Calculated properties

Ni$_2$PdPt (space group No. 47) | EAM (force field) | lowest optical phonon at the zone centre (negative if imaginary) 82.27 cm⁻¹
Si$_3$C$_2$Ge(100) slab (space group No. 119), 9.7 Å film | DFT-r2SCAN (remark: doubtful) | work function 4.47 eV
WMoO6 (space group P4/nmm), N substituting for O (next to 1 W), 1 in 24 | WC | net spin moment of the cell 1.009 μB | largest spin moment on one atom 0.227 μB
lead tetrafluoride (space group No. 139), 2D slab, 2 layers | PBE+D3(BJ) | electron affinity 8.29 eV
Al$_2$CuCo (space group No. 123), neutral Cu antisite on the Co site, 32-atom cell | DFT-PBE | density of states within about 0.4 eV of the Fermi level 0.383 states/eV per atom | spin polarisation near the Fermi level -3.95 % | largest spin moment on one atom 0.448 μB
Sn$_6$Cu$_3$AuPd$_2$ (space group No. 146) | DFT-PBEsol | formation energy -0.26 eV per atom
Sc$_2$YN$_3$(110) slab (space group No. 139), 9.3 Å film | AM05 | surface energy 1.09 J/m²
wurtzite AlAs (space group P63mc) | DFT-r2SCAN | volume 22.9 Å³ per atom [experiment: AlAs (F-43m): volume 22.67 Å³/atom (diffraction)]
SnSSe (space group P-3m1) | PBE+D3(BJ) | theoretical smallest direct gap 1.055 eV
WNbTe4, neutral Te vacancy (next to 1 Nb and 2 W) in a sheet, 36-atom cell, from the pure elements | r2SCAN+D3(BJ) | formation energy 2.28 eV
ZrSiC2 (space group P63mc), (11-20) surface, 4.9 Å film | PET-OMAD-S (machine-learned potential) (remark: doubtful: the cells may differ in a second way, such as a distortion that only some of them made, so their differences needn't come from the stated change) | surface energy 1.50 J/m²
AsPNb$_2$O$_8$ (space group No. 7) | DFT-PBEsol | density 4.477 g/cm³ | mean distance to the nearest neighbour 1.788 Å | lattice constant a 4.894 Å | lattice constant b 5.409 Å | lattice constant c 12.73 Å | β of the conventional cell 112.5 °
BaCP$_2$(10-10) slab (space group No. 166), 9.0 Å film | DFT-PBE | ionization potential 4.24 eV
SrBaF$_4$(11-20) slab (space group No. 166), 6.4 Å film | HSE06@PBE | electron affinity 0.80 eV
ZrCo2 (space group Fd-3m) | DFT-PBEsol | density of states within about 0.4 eV of the Fermi level 1.242 states/eV per atom
Al2GaP2As (space group P3m1), (11-20) surface, 3.9 Å film | HSE06@PBE | theoretical band gap 2.74 eV